{"compound": "wurtzite ZnSe(10-10)", "space_group": "P63mc, hexagonal", "system": "14.0 Å thin film", "experimental value": "ZnSe (phase not stated): ionisation energy = 6.82 eV (photothreshold)", "method": "HSE06@PBE", "ionization energy [eV]": 6.36}
{"compound": "Cd2SeTe", "space_group": "P3m1", "system": "(11-20) surface, 4.4 Å film", "method": "HSE06@PBE", "ionization energy [eV]": 6.19}
{"compound": "α-CsCl(1 1 0)", "system": "5.8 Å thin film", "experimental value": "CsCl (Pm-3m): ionisation energy = 7.71 eV (photoelectric threshold)", "method": "revPBE", "ionization energy [eV]": 5.35}
{"compound": "Sb3InGa2Se6Te3", "system": "free-standing 2D crystal", "method": "GGA-PBEsol", "remark": "doubtful", "ionization energy [eV]": 4.52}
{"compound": "MgSiO3(0 0 1)", "space_group": "C2/m, monoclinic", "system": "16.7 Å thin film", "method": "GGA-PBE", "ionization energy [eV]": 6.03}
{"compound": "monoclinic Cu2SnS3(0 1 0)", "system": "17.1 Å thin film", "experimental value": "Cu2SnS3 (Cc): ionisation energy = 5.18 eV (powder, photoemission yield spectroscopy)", "method": "GGA-PBE", "ionization energy [eV]": 4.93}
{"compound": "HfZrS4", "system": "free-standing 2D crystal", "method": "GGA-PBE", "ionization energy [eV]": 6.44}
{"compound": "MgCd3Te4(11-20)", "space_group": "R3m, rhombohedral", "system": "11.5 Å thin film", "method": "GGA-PBEsol", "ionization energy [eV]": 5.38}
{"compound": "Sb2SSeTe", "space_group": "P21/m, monoclinic", "system": "free-standing 2D crystal, 2-layer", "method": "HSE06", "ionization energy [eV]": 5.10}
{"compound": "CaCl2-type CaBr2(0 0 1)", "space_group": "Pnnm, orthorhombic", "system": "6.5 Å thin film", "method": "HSE06", "ionization energy [eV]": 7.04}
{"compound": "GaAlP2(0 1 0)", "space_group": "Pmc21, orthorhombic", "system": "6.7 Å thin film", "method": "PBE+D3", "ionization energy [eV]": 5.48}
{"compound": "Mg3ZnO4(0 1 0)", "space_group": "C2/m, monoclinic", "system": "7.5 Å thin film", "method": "GGA-PBE", "ionization energy [eV]": 4.66}